Simulation summary

crystal & space group & system & functional & result & observed \\
\hline
TaNi5Cu2 & I4/mmm & - & DFT (r2SCAN) & mean energy of a set of vacancies 1.69 eV & - \\
BaCaSi & Pnma & - & DFT (r2SCAN) & shear modulus 20 GPa; Young's modulus 51 GPa & - \\
Ag2P2O7 & C2/m & - & hybrid DFT (HSE06) & theoretical band gap 2.09 eV & - \\
RbLuSe$_2$ & R$\bar{3}$m & - & r2SCAN+rVV10 & volume 28.9 Å³ per atom & volume 29.06 Å³/atom (153 K, diffraction) \\
HoRuGe & Pnma & - & DFT (r2SCAN) & formation energy -0.79 eV per atom & - \\
CdGa2Se2 & R-3m & - & DFT (r2SCAN) & distance from the electrons' edge to the other spin's 0.00 eV; electrons' distance to the next band at their edge 1.53 eV; holes' least distance to the next band, among the states near their edge 2.85 eV; hole mass in the lightest direction 0.44 mₑ; hole mass in the heaviest direction 3.00 mₑ; distance from the holes' edge to the other spin's 0.00 eV & - \\
defect chalcopyrite zinc aluminum selenide & - & - & hybrid DFT (HSE06) & theoretical band gap 3.30 eV & band gap 3.52 eV (13 K, optical energy gap) \\
MnFeGaO$_4$ & Imma & - & DFT (r2SCAN) & density 5.38 g/cm³; energy above competing phases 15 meV/atom; cohesive energy 5.07 eV/atom & - \\
Ga$_4$Te$_5$S & Pmm2 & - & the study of doping limits (r2SCAN+rVV10, against HSE06's band edges) & n-type doping limit below the conduction-band bottom 0.291 eV & - \\
HfTi$_4$N$_4$ (101) & C2/m & - & r2SCAN+rVV10 & work function 3.11 eV & - \\
Hf$_3$N & R$\bar{3}$c & isolated Lu solute atom & DFT (r2SCAN) & heat of solution of Lu 0.49 eV; heat of solution of Lu at saturation 0.71 eV; change of volume by one atom of Lu 3.6 Å³ & - \\
Na$_4$CdP$_2$ & R$\bar{3}$m & - & DFT (r2SCAN) & theoretical band gap 1.17 eV & - \\